With r2SCAN, from the elastic constants, we obtain for kesterite SnZnCu2S4 a vL (polycrystal) of 5.10 km s⁻¹, a polycrystalline shear wave velocity vs of 2.64 km s⁻¹ and an elastic Debye temperature of 321 K. When it is measured, the Debye temperature is 302 K (single crystal, calorimetric, heat capacity below 7 K).

Calculations on orthorhombic K3SbS4 (Cmc21) with r2SCAN+rVV10, from the elastic constants yield a vL (polycrystal) of 3.13 km s⁻¹, a polycrystalline shear wave velocity vs of 1.41 km s⁻¹ and an elastic Debye temperature of 148 K.

Calculations on Gd3SbO3 (C2/m) with r2SCAN, from the elastic constants yield a vL (polycrystal) of 4.52 km s⁻¹, a polycrystalline shear wave velocity vs of 2.39 km s⁻¹ and an elastic Debye temperature of 297 K.

Calculations on tetragonal In3AgAs2S2 (P-4m2) with r2SCAN+rVV10, from the elastic constants yield a vL (polycrystal) of 4.05 km s⁻¹, a polycrystalline shear wave velocity vs of 1.92 km s⁻¹ and an elastic Debye temperature of 214 K.

With r2SCAN, from the elastic constants, we obtain for tetragonal ScCu2 intermetallic (I4/mmm) a vL (polycrystal) of 5.18 km s⁻¹, a polycrystalline shear wave velocity vs of 2.68 km s⁻¹ and an elastic Debye temperature of 356 K.

With r2SCAN+U, from the elastic constants, we obtain for cubic Cu2CoO4 (copper cobalt oxide) (Fd-3m) a vL (polycrystal) of 6.78 km s⁻¹, a polycrystalline shear wave velocity vs of 3.33 km s⁻¹ and an elastic Debye temperature of 512 K.